Simulation summary

B1 PbS by LDA → volume 25 Å³/atom [lab value: volume 26.15 Å³/atom (diffraction)]
In3GaSe3S, nanosheet, +1.2% biaxial strain in its plane by PBEsol (remark: doubtful) → ionization potential 5.9 eV
tetragonal Nd2Mn3FeSi4 (P-4m2) by PBE → formation energy -0.6 eV/atom
tetragonal Ti2TaCo3 (P4/mmm), on the lattice of Ti2TaRu3 by LDA → mean distance to the nearest neighbour 2.594 Å, mean distance from the Co site to its first shell of neighbours 2.797 Å
trigonal Mn2PCl (P3m1), spins ferromagnetic by r2SCAN → magnetic moment 1.8 μB/atom
rhombohedral In3GaAl3Sb7 (R3m) by MACE-MPA-0 (machine-learned potential) → formation energy -0.1 eV/atom
Sr2ZrRuO6 (I4/m), +4.5% biaxial strain in the (001) plane by r2SCAN → density of states within about 0.2 eV of the Fermi level 0.219 states/eV per atom, spin polarisation near the Fermi level -100 %, largest spin moment on one atom 1.477 μB, energy relative to the unstrained cell 45.70 meV/atom, mean in-plane stress, positive in tension 11.84 GPa
HfSiC2 (R3m) by PET-OMat-S (machine-learned potential) → lowest optical phonon at the zone centre (negative if imaginary) 128.4 cm⁻¹